Calculated properties

r²SCAN predicts that YAl2N3 [P-3m1] has a calculated smallest direct gap of 1.835 eV. vdW-DF-cx gives In4Ga3AlN8 [P3m1] (remark: doubtful: the gap is so narrow that the bands may be crossed or inverted) a calculated smallest direct gap of 0.115 eV. revTPSS predicts that 3R-MoSSe has a calculated smallest direct gap of 1.675 eV. GW (G0W0@PBE) predicts that half-Heusler VRuSb has a calculated smallest direct gap of 1.402 eV. mBJ predicts that BaSr2Ti3O9 [P-3m1] (+1% biaxial strain parallel to (0001)) has a calculated smallest direct gap of 2.906 eV. HSE06@PBE gives LiLaSn2O6 [I-42m] a calculated smallest direct gap of 3.445 eV. HSEsol gives cubic perovskite PbTiO3 a calculated smallest direct gap of 2.717 eV. PBE+D3(BJ) gives Hf2S3Se [P3m1] (sheared by +3.38% between the [0001] and [11-20] axes) a calculated smallest direct gap of 1.348 eV. LDA predicts that PbTi2SnO6 [P4/mmm] has a calculated smallest direct gap of 1.030 eV. HSE06 gives a 2D slab of As (uniaxial strain of +2% in the sheet plane, transverse to the shortest primitive vector) a calculated smallest direct gap of 0.928 eV. r²SCAN gives Na2Si2O5 [P4/mmm] (+1% biaxial strain in the (100) plane) a calculated smallest direct gap of 3.621 eV. LDA+U gives Sr2TiSnO6 [Amm2] (remark: doubtful) a calculated smallest direct gap of 2.709 eV. Measurements on SiO2 (P42/mnm) find an optical gap of 8.75 eV (single crystal, 290 K, optical absorption threshold). mBJ predicts that α-quartz SiO2 has a calculated smallest direct gap of 8.313 eV. PBE+D3(BJ) gives Ge2SiN4 [Cc] (-1.5% biaxial strain parallel to (001), zero out-of-plane strain) a calculated smallest direct gap of 2.862 eV. PBE predicts that MgHgZn2Te4 [P-4m2] has a calculated smallest direct gap of 0.653 eV. LAK gives Y4Sb2Se3 [P-43m] (on the lattice of Y4Sb2Te3) a calculated smallest direct gap of 0.609 eV. PBE gives InAlO3 [R32] (+2% biaxial strain in the (10-10) plane, other dimensions held) a calculated smallest direct gap of 2.589 eV. r²SCAN gives TiSiC2 [P3m1] (+1% biaxial strain in the (0001) plane) a calculated smallest direct gap of 1.706 eV. When unstrained ZnSe (wurtzite, P63mc) is measured, the band gap is 2.8 eV (300 K, direct). TPSS gives ZnSe [P63mc] (using the ZnS cell parameters) a calculated smallest direct gap of 2.089 eV. Experiment gives GaP (P63mc) a band gap of 2.19 eV (nanostructure, film, 10 K, photoluminescence excitation). rVV10 predicts that 2H-GaP (ε_[11-20] = -1.2%, uniaxial) has a calculated smallest direct gap of 1.210 eV. Experimentally, unstrained Cs2HfCl6 (Fm-3m) has an optical gap of 5.6 eV (powder, photoluminescence excitation maximum of the intrinsic 375 nm emission). PBEsol gives Cs2HfCl6 [Fm-3m] (+3% biaxial strain parallel to (110)) a calculated smallest direct gap of 4.140 eV. PBEsol gives GeSi4 [R-3m] (-1% biaxial strain parallel to (0001)) a calculated smallest direct gap of 1.291 eV. HSE06 gives a 2D slab of CdZnCl4 a calculated smallest direct gap of 5.720 eV. PBEsol predicts that BaSrZr2O6 [Amm2] (+1.5% biaxial strain in the (001) plane) has a calculated smallest direct gap of 3.327 eV.